{"compound": "Hg2STe", "space_group": "P-4m2", "system": "+0.5% biaxial strain in the (001) plane", "method": "Stillinger-Weber (force field)", "volume [Å³/atom]": 29.2}
{"compound": "AlWHf", "space_group": "P-6m2", "method": "r2SCAN", "volume [Å³/atom]": 17.6}
{"compound": "Sn2ZnCdCu4S8", "space_group": "P-42m", "system": "-1% equibiaxial strain in (001)", "method": "HSE06", "computed Eg^dir [eV]": 1.162}
{"compound": "HgBa", "space_group": "Pm-3m", "experimental value": "a = 4.133 Å (CsCl type)", "method": "PBE", "length of lattice vector a [angstrom]": 4.211, "density [g/cm^3]": 7.513, "avg. NN distance rNN [angstrom]": 3.647, "shortest Hg–X distance (X in the first shell) [angstrom]": 3.647, "longest Hg bond length in the first coordination shell [angstrom]": 3.647}
{"compound": "GaBAsSb", "space_group": "Pmm2", "system": "+1.5% uniaxial deformation along [100]", "method": "PBE", "longest As bond length in the first coordination shell [angstrom]": 2.450, "mean strain normal to the load axis [%]": -0.272}
{"compound": "VWO4", "space_group": "Cmmm", "method": "PBE", "ΔEf [eV per atom]": -2.15}
{"compound": "ferrite (Fe)", "experimental value": "volume 11.70 Å³/atom (8 K, diffraction)", "method": "r2SCAN", "volume [Å³/atom]": 11.8}
{"compound": "rock-salt FeO", "method": "WC", "net magnetic moment μ [μ_B/atom]": 2.00}
{"compound": "PbAl2ZrO6", "space_group": "Imm2", "method": "PBEsol", "density [g/cm^3]": 7.090, "avg. NN distance rNN [angstrom]": 1.966, "length of lattice vector a [angstrom]": 5.367, "lattice constant b [angstrom]": 7.436, "unit cell dimension c [angstrom]": 5.263, "⟨d⟩ from the Pb site to its 12 NNs [angstrom]": 2.687}
{"compound": "1T-HfSe2", "system": "-3% equibiaxial strain in (0001)", "experimental value": "unstrained HfSe2 (1T, P-3m1): smallest direct gap 2.02 eV (reflectivity)", "method": "HSEsol", "remark": "doubtful: the step to a band edge, which was taken from another method's bands, may not hold here", "computed Eg^dir [eV]": 1.619}
{"compound": "GaEu3", "space_group": "Fm-3m", "method": "PBEsol", "DOS near EF (about ±0.2 eV) [states/eV per atom]": 0.984, "mean Fermi speed [10⁵ m/s]": 2.364, "spin polarization near the Fermi level [%]": 68.35, "maximum atom-resolved spin moment [μ_B]": 6.809}
{"compound": "CoBiO2S", "space_group": "Pmm2", "system": "under 4.5 GPa pressure", "method": "rev-vdW-DF2", "maximum atom-resolved spin moment [μ_B]": 1.579}
{"compound": "TlTi5Se8", "space_group": "C2/m", "method": "r2SCAN", "DOS near EF (about ±0.4 eV) [states/eV per atom]": 0.684}
{"compound": "Pb5C4Ge", "space_group": "R3m", "method": "MACE-MPA-0 (machine-learned potential)", "single-crystal elastic constant C44 [GPa]": 14.19}
{"compound": "Zn4Cd3MgO8", "space_group": "P3m1", "system": "+0.75% equibiaxial strain in (0001)", "method": "PBE", "E_strain [meV atom⁻¹]": 0.653, "mean in-plane stress σ∥ (positive = tensile) [GPa]": 1.117}
{"compound": "SnTiBa2O6", "space_group": "Fm-3m", "system": "ε_biax = +2.25% in the (110) plane, all other strains zero", "method": "rigid-ion Morse (force field)", "E_strain [meV atom⁻¹]": 15.22, "mean in-plane stress σ∥ (positive = tensile) [GPa]": 7.652}